Task: estimate the r²SCAN result for CuInSe2 (copper indium diselenide) (space group #121).
Answer: hole eff. mass (directional harmonic avg.) 2.635 m₀, G_Hill 10.79 GPa, VRH Young's modulus 28.11 GPa, elastic stiffness constant C11 37.60 GPa, elastic stiffness constant C12 29.09 GPa and elastic stiffness constant C13 13.22 GPa
In experiments on CuInSe2 (I-42d), the shear modulus is 21.81 GPa (polycrystal, 295 K, from pulse-echo speeds of sound). In experiments on CuInSe2 (chalcopyrite, I-42d), the hole mass is 0.71 m_e (300 K) and the Young's modulus is 68.8 GPa (ultrasound).

Q: What does HSE06 give for the (010) facet of Mg2ZnSi (space group #38) (7.8 Å thick layer) (remark: doubtful: it includes the strain energy of another functional's geometry)?
A: The surface energy σ is 0.91 J/m^2.